Simulation summary

When monoclinic Bi1 La1 Na2 S1 Te3 [Pm] is calculated with GGA-PBEsol, the average ε∞ is 9.106 and the directionally averaged long-wavelength refractive index is 3.018.
We ran GGA-PBEsol on cubic Li3 Te4 V1 [P-43m] (remark: doubtful) and found that its average ε∞ is 4.821 and its directionally averaged long-wavelength refractive index is 2.196.
When monoclinic Ba1 Se3 Sr5 Te3 [Cm] is calculated with GGA-PBEsol, the average ε∞ is 5.906 and the directionally averaged long-wavelength refractive index is 2.430.
We ran r2SCAN+D3(BJ)-ATM on Cs2CdS2 [Ibam] (-0.8% biaxial strain in the (010) plane) and found that its average ε∞ is 3.779 and its directionally averaged long-wavelength refractive index is 1.944.
We ran GGA-PBEsol on rhombohedral TlPF6 (thallium hexafluorophosphate) [R-3m] (+1.6% biaxial strain in the (0001) plane, other dimensions held) and found that its average ε∞ is 2.223, its directionally averaged long-wavelength refractive index is 1.491 and its frequency of the lowest Γ-point optical mode (negative values denote imaginary frequencies) is 25.45 cm⁻¹.
We ran SOGGA on tetragonal Al1 B1 Ga1 In1 P4 [I-4] (remark: doubtful) and found that its average ε∞ is 10.96 and its directionally averaged long-wavelength refractive index is 3.311.
We ran SOGGA on monoclinic Cu3 In2 O6 Y1 [C2/m] (remark: doubtful) and found that its average ε∞ is 5.417 and its directionally averaged long-wavelength refractive index is 2.328.
We ran GGA-PBEsol on triclinic Bi1 S12 Sb5 Sc2 [P1] and found that its average ε∞ is 11.23 and its directionally averaged long-wavelength refractive index is 3.351.
We ran GGA-PBEsol on SrCaSn2TeS3 [Pm] (remark: doubtful: the cells may differ in a second way, such as a distortion that only some of them made, so their differences needn't come from the stated change) and found that its average ε∞ is 8.948.
When tetragonal Ba4 Hf3 O12 Zr1 [P4/mmm] is calculated with AK13, the average ε∞ is 4.262, the directionally averaged long-wavelength refractive index is 2.064 and the signed birefringence (nε − nω) is -0.002.
When BaAl2B2O7 [R32] is calculated with GGA-PBEsol, the average ε∞ is 2.541, the directionally averaged long-wavelength refractive index is 1.594 and the signed birefringence (nε − nω) is -0.086. Experimentally, BaAl2B2O7 (R32) has an electronic permittivity of 2.46 (in the basal plane, square of the refractive index at the longest measured wavelength).
We ran HLE16 on Cs2ZnCl4 [I4/mmm] and found that its average ε∞ is 2.391, its directionally averaged long-wavelength refractive index is 1.546 and its signed birefringence (nε − nω) is -0.025. When Cs2ZnCl4 (Pnma) is measured, the refractive index is 1.589 (at 589 nm, least principal value).
When monoclinic Ba2 Mg4 S1 Se5 [C2] is calculated with GGA-PBEsol, the average ε∞ is 5.937 and the directionally averaged long-wavelength refractive index is 2.437.
When tetragonal Au2 Be1 Br4 [I-42m] is calculated with PBEsol+D3(BJ) (remark: doubtful), the average ε∞ is 5.371 and the directionally averaged long-wavelength refractive index is 2.318.
We ran r²SCAN on Cd3AsBr2Cl [Pm] (remark: doubtful) and found that its average ε∞ is 4.445 and its directionally averaged long-wavelength refractive index is 2.108.
When ZnGa2SeSTe2 [P1] (-3% biaxial strain in the (100) plane) is calculated with GGA-PBEsol (remark: doubtful), the average ε∞ is 9.458 and the directionally averaged long-wavelength refractive index is 3.075.
When monoclinic Cl2 I4 K2 Zr1 [C2/m] is calculated with GGA-PBEsol, the average ε∞ is 4.231 and the directionally averaged long-wavelength refractive index is 2.057.
We ran GGA-PBEsol on tetragonal Br5 Cl1 Rb2 Te1 [I4] and found that its average ε∞ is 4.064, its directionally averaged long-wavelength refractive index is 2.016 and its signed birefringence (nε − nω) is -0.079.
We ran r²SCAN on monoclinic Cd2 Ga1 Na1 S1 Se3 [Cm] and found that its average ε∞ is 5.471 and its directionally averaged long-wavelength refractive index is 2.339.
We ran r²SCAN on monoclinic K3 Sc3 Se5 Te1 [Cm] and found that its average ε∞ is 5.999 and its directionally averaged long-wavelength refractive index is 2.449.
We ran GGA-PBEsol on orthorhombic Cl3 Fr1 In1 Tl1 [Cmmm] and found that its average ε∞ is 3.884 and its directionally averaged long-wavelength refractive index is 1.971.
We ran r²SCAN on zinc-blende beryllium oxide and found that its average ε∞ is 2.956, its directionally averaged long-wavelength refractive index is 1.719 and its signed birefringence (nε − nω) is 0.000. As measured, BeO (bromellite, P63mc) has a size of the birefringence of 0.015 (at 589 nm). As measured, BeO (hexagonal, P63mc) has a refractive index of 1.719 (293 K). As measured, BeO (wurtzite, P63mc) has an electronic permittivity of 2.95.
We ran GGA-PBEsol on rock-salt lead telluride [Fm-3m] (remark: doubtful) and found that its average ε∞ is 30.35 and its directionally averaged long-wavelength refractive index is 5.509. As measured, it has an electronic permittivity of 32.8 (low temperature) and a refractive index of 5.5 (infrared).
When tetragonal LiInO2 (lithium indium oxide) [I-42d] is calculated with r²SCAN, the average ε∞ is 3.708, the directionally averaged long-wavelength refractive index is 1.926 and the signed birefringence (nε − nω) is 0.043.
We ran SOGGA11 on LiVN2 [I-42d] and found that its average ε∞ is 9.264, its directionally averaged long-wavelength refractive index is 3.044 and its signed birefringence (nε − nω) is 0.415.
When rhombohedral TlAsF6 (thallium hexafluoroarsenate) [R-3] (+3% biaxial strain in the (11-20) plane) is calculated with r²SCAN, the average ε∞ is 2.309 and the directionally averaged long-wavelength refractive index is 1.519.
When orthorhombic Cs2 S2 Te1 [Cmc2_1] is calculated with GGA-PBEsol (remark: doubtful), the average ε∞ is 6.108 and the directionally averaged long-wavelength refractive index is 2.471.
When trigonal K3 Nb2 O8 Sc1 [P-3m1] (on the lattice of K3LuNb2O8) is calculated with GGA-PBEsol, the average ε∞ is 3.388, the directionally averaged long-wavelength refractive index is 1.841 and the signed birefringence (nε − nω) is -0.001.
We ran r²SCAN on monoclinic Ge2 Mg2 O8 Sn1 [C2/m] and found that its average ε∞ is 3.374 and its directionally averaged long-wavelength refractive index is 1.837.
When tetragonal Br5 Cs2 Hf1 I1 [I4mm] (+2% uniaxial strain along [110]) is calculated with r2SCAN+D3(BJ), the average ε∞ is 3.203 and the directionally averaged long-wavelength refractive index is 1.790.
When Ag2SOH2 [Pmn21] is calculated with GGA-PBEsol (remark: doubtful), the average ε∞ is 6.330 and the directionally averaged long-wavelength refractive index is 2.516.
We ran AK13 on tetragonal InAsO4 (indium arsenate) [I4_1/a] and found that its average ε∞ is 3.841 and its directionally averaged long-wavelength refractive index is 1.960.